Formula  Space group  System  Functional  Remark  Highest optical phonon frequency at Γ [cm^-1]  expt.
Fe8PtNi3  P-3m1  -  EAM (force field)  without LO-TO splitting  280  -
AlSbP2I2  P2/m  -  PET-MAD-S 1.6 (machine-learned potential)  doubtful: it relaxed to a cell whose proportions differ from the given one's by over 8%; without LO-TO splitting  496  -
Al3Te4  Fd-3m  -  PBEsol  without LO-TO splitting  311  -
8H-zinc sulphide  P6_3mc  +4.5% uniaxial strain along [0001]  r2SCAN  without LO-TO splitting  326  unstrained ZnS (F-43m): highest zone-centre phonon = 277 cm⁻¹ (Raman scattering at room temperature)
2H delafossite cuprous aluminate  -  +2.4% biaxial strain in the (0001) plane  r2SCAN  without LO-TO splitting  834  unstrained CuAlO2 (rhombohedral delafossite, R-3m): highest zone-centre phonon = 767.2 cm⁻¹ (Raman spectroscopy)
ordered InP0.5As0.5  P-4m2  +3% biaxial strain in the (001) plane  PBE  without LO-TO splitting  271  -
ScAl3O6  P-3m1  -  MACE-MPA-0 (machine-learned potential)  without LO-TO splitting  731  -
Fe2CoPd  P4/mmm  -  EAM (force field)  without LO-TO splitting  258  -
Hf2TiC3  I4/mmm  -  r2SCAN  without LO-TO splitting  708  -
MgCuAl4O8  F-43m  -  SevenNet-l3i5 (machine-learned potential)  without LO-TO splitting  725  -
TiCuAl2  P4/mmm  -  EAM (force field)  doubtful: it relaxed to a cell whose proportions differ from the given one's by over 8%; without LO-TO splitting  301  -
WMoCuAl5  P4/mmm  -  SevenNet-l3i5 (machine-learned potential)  without LO-TO splitting  347  -
wurtzite ZnO  P63mc  -1% uniaxial strain along [11-20]  PBE  without LO-TO splitting  513  unstrained ZnO (P63mc): highest zone-centre phonon = 551.7 cm⁻¹ (single crystal, 10 K, inelastic neutron scattering)
wurtzite AlAs  P63mc  -2% biaxial strain in the (10-10) plane  SevenNet-l3i5+D3(BJ) (machine-learned potential)  without LO-TO splitting  374  unstrained AlAs (zinc blende, F-43m): highest zone-centre phonon = 363 cm⁻¹ (Raman)
Mn2ZrTiO6  R3  -  MACE-MPA-0 (machine-learned potential)  without LO-TO splitting  715  -
B2 ScRu  Pm-3m  -  PBE  without LO-TO splitting  209  -
lutetium scandate (LuScO3)  I4/mcm  on the lattice of BiScO3  PBE  without LO-TO splitting  711  -
tetragonal platinum(II) sulfide  -  +0.75% biaxial strain in the (001) plane  PBE  without LO-TO splitting  452  -
phoenicochroite (CrPb2O5)  -  +1.6% uniaxial strain along [100], other dimensions held  r2SCAN  without LO-TO splitting  905  -
SnGeO4  Cmmm  +1.5% biaxial strain in the (010) plane  PBE  without LO-TO splitting  721  -
KMgBO3  P6_3/mmc  -  r2SCAN+rVV10  without LO-TO splitting  1192  -
Cd4SSeTe2  Pm  -  PET-OMat-S+D3(BJ) (machine-learned potential)  without LO-TO splitting  258  -
α-tungsten(VI) oxide  P4/nmm  -3% biaxial strain in the (001) plane  PBEsol  without LO-TO splitting  1131  -
TiGeO4  Pnc2  on the lattice of SnGeO4  PBE  without LO-TO splitting  675  -
Fe4CoMn2Ni  R3m  -  MACE-MPA-0 (machine-learned potential)  without LO-TO splitting  233  -
TiSnGe2O8  Cmmm  on the lattice of HfSnGe2O8  PBEsol  without LO-TO splitting  730  -
Ti7PdSi8  Pm  -  MACE-MPA-0 (machine-learned potential)  without LO-TO splitting  391  -
Ga2AlAs3  P3m1  -  PET-OMAD-S+D3(BJ) (machine-learned potential)  without LO-TO splitting  369  -
alpha-nickel(II) sulfide  -  +3.6% biaxial strain in the (0001) plane  LDA  without LO-TO splitting  294  unstrained NiS (R3m): highest zone-centre phonon = 370 cm⁻¹ (Raman)
ordered SnS0.75Te0.25  R-3m  -  PET-OMAD-S (machine-learned potential)  without LO-TO splitting  217  -
carbon (C)  -  nanosheet, -1.6% biaxial strain in its plane  AM05  without LO-TO splitting  1715  -
VNbS4  I-4m2  -  PET-OMat-S (machine-learned potential)  without LO-TO splitting  330  -